First-principles data

Task: estimate the MACE-MPA-0 (machine-learned potential) result for Ni3Ga2Sn2 in Cm (remark: without LO-TO splitting).
Answer: top optical phonon 236 cm⁻¹

Experiment gives PbTiO3 (P4mm) a highest zone-centre phonon of 626.8 cm⁻¹ (tetragonal perovskite, ceramic, 300 K, unpolarised Raman).
Q: What does PBEsol give for tetragonal PbTiO3 in P4mm (remark: without LO-TO splitting)?
A: The top optical phonon is 656 cm⁻¹.

Q: What does rigid-ion Morse (force field) give for MgZn5O6 in Cm, no. 8 (remark: without LO-TO splitting)?
A: The top optical phonon is 668 cm⁻¹.

Q: What does Stillinger-Weber (force field) give for Cd3ZnSe4 in Pm, no. 6 (under an applied pressure of 4 GPa) (remark: without LO-TO splitting)?
A: The top optical phonon is 324 cm⁻¹.

Task: estimate the rVV10 result for BiTeCl in P63mc, no. 186 (remark: without LO-TO splitting).
Answer: top optical phonon 186 cm⁻¹

Task: estimate the SevenNet-0 (machine-learned potential) result for ScBi2FeO6 in R3, no. 146 (remark: without LO-TO splitting).
Answer: top optical phonon 597 cm⁻¹

Task: estimate the PET-MAD-S 1.6 (machine-learned potential) result for Sc2In3AlN6 in Amm2, no. 38 (remark: without LO-TO splitting).
Answer: top optical phonon 630 cm⁻¹

Q: What does rev-vdW-DF2 give for ZrHfO4 in P-4m2 (+2% biaxial strain in the (001) plane) (remark: without LO-TO splitting)?
A: The top optical phonon is 634 cm⁻¹.

Task: estimate the GFN1-xTB (tight binding) result for SiGe7 in P3m1, no. 156 ([0001] axis strained uniaxially by -4.5%) (remark: without LO-TO splitting).
Answer: top optical phonon 338 cm⁻¹

Task: estimate the MACE-MPA-0 (machine-learned potential) result for Na2Sb2O3Se in Imm2 (remark: without LO-TO splitting).
Answer: top optical phonon 484 cm⁻¹

Experiment gives unstrained TiO2 (anatase, I41/amd) a highest zone-centre phonon of 639 cm⁻¹ (powder, Raman).
Q: What does PBEsol give for anatase (TiO2) (+2% equibiaxial strain in (001), other strain components zero) (remark: without LO-TO splitting)?
A: The top optical phonon is 567 cm⁻¹.

Q: What does GFN1-xTB (tight binding) give for GeSi5 in I-4m2, no. 119 (-2.25% equibiaxial strain in (001), other strain components zero) (remark: without LO-TO splitting)?
A: The top optical phonon is 475 cm⁻¹.

Q: What does r2SCAN give for Ga2AlP2Sb in Imm2, no. 44 (remark: without LO-TO splitting)?
A: The top optical phonon is 409 cm⁻¹.

Experiment gives unstrained ZrTiO4 (zirconium titanate, Zr/Ti disordered, Pbcn) a highest zone-centre phonon of 790 cm⁻¹ (powder, Raman spectroscopy).
Task: estimate the PBE result for ZrTiO4 in Cmmm, no. 65 (-0.8% (100) biaxial strain) (remark: without LO-TO splitting).
Answer: top optical phonon 774 cm⁻¹

Q: What does rev-vdW-DF2 give for WOSe in P-6m2, no. 187 ([0001] axis strained uniaxially by -1.5%) (remark: without LO-TO splitting)?
A: The top optical phonon is 672 cm⁻¹.

Q: What does PBE+D3(BJ) give for RbO4Cl in F-43m (remark: without LO-TO splitting)?
A: The top optical phonon is 1051 cm⁻¹.

Experimentally, unstrained CdTe (F-43m) has a highest zone-centre phonon of 141 cm⁻¹ (Raman scattering).
Q: What does PBE give for zinc-blende CdTe in F-43m, no. 216 (-0.5% (110) biaxial strain) (remark: without LO-TO splitting)?
A: The top optical phonon is 138 cm⁻¹.

As measured, WSi2 (I4/mmm) has a highest zone-centre phonon of 450 cm⁻¹ (film, Raman scattering).
Task: estimate the optB88-vdW result for alpha-WSi2 (remark: without LO-TO splitting).
Answer: top optical phonon 425 cm⁻¹

Task: estimate the GFN1-xTB (tight binding) result for SiSn in F-43m (+2% uniaxial strain along [111], other dimensions held) (remark: without LO-TO splitting).
Answer: top optical phonon 352 cm⁻¹

Q: What does PBE give for Na2CuInP2 in P-4m2, no. 115 (remark: without LO-TO splitting)?
A: The top optical phonon is 279 cm⁻¹.

Q: What does GFN1-xTB (tight binding) give for CuAu-ordered GaAlAs2 in P-4m2 (+2% uniaxial strain along [001]) (remark: without LO-TO splitting)?
A: The top optical phonon is 327 cm⁻¹.

Q: What does PBE give for NaCaAsO4 in Pnma, no. 62 (+4.5% (001) biaxial strain) (remark: without LO-TO splitting)?
A: The top optical phonon is 813 cm⁻¹.

Q: What does EAM (force field) give for CaF2-type PtAl2 (remark: without LO-TO splitting)?
A: The top optical phonon is 245 cm⁻¹.

Task: estimate the PBE+D3(BJ) result for In3GaS4 in P3m1, no. 156 (remark: without LO-TO splitting).
Answer: top optical phonon 309 cm⁻¹

Task: estimate the LDA result for InGaPAs in Pmm2, no. 25 (remark: without LO-TO splitting).
Answer: top optical phonon 329 cm⁻¹

Task: estimate the PET-OMAD-S (machine-learned potential) result for Zn2AsBr in R3m, no. 160 ([11-20] axis strained uniaxially by +2.25%) (remark: without LO-TO splitting).
Answer: top optical phonon 266 cm⁻¹

Task: estimate the PET-MAD-S 1.6+D3(BJ) (machine-learned potential) result for GaAlAsSb in R3m, no. 160 (-1% (0001) biaxial strain) (remark: without LO-TO splitting).
Answer: top optical phonon 338 cm⁻¹

Q: What does CHGNet 0.3.0 (machine-learned potential) give for HfVO4 in R-3m, no. 166 (remark: without LO-TO splitting)?
A: The top optical phonon is 603 cm⁻¹.

Task: estimate the SevenNet-0 (machine-learned potential) result for HfTiO4 in I-4m2, no. 119 (under an applied pressure of 5 GPa) (remark: without LO-TO splitting).
Answer: top optical phonon 649 cm⁻¹

Task: estimate the MACE-MPA-0 (machine-learned potential) result for ZrVAl6 in P4/mmm, no. 123 (remark: without LO-TO splitting).
Answer: top optical phonon 344 cm⁻¹

Q: What does SevenNet-l3i5+D3(BJ) (machine-learned potential) give for KLiTaNbO6 in R3, no. 146 (remark: without LO-TO splitting)?
A: The top optical phonon is 770 cm⁻¹.

Q: What does r2SCAN give for SrCaTi2O6 in I-42m, no. 121 (remark: without LO-TO splitting)?
A: The top optical phonon is 830 cm⁻¹.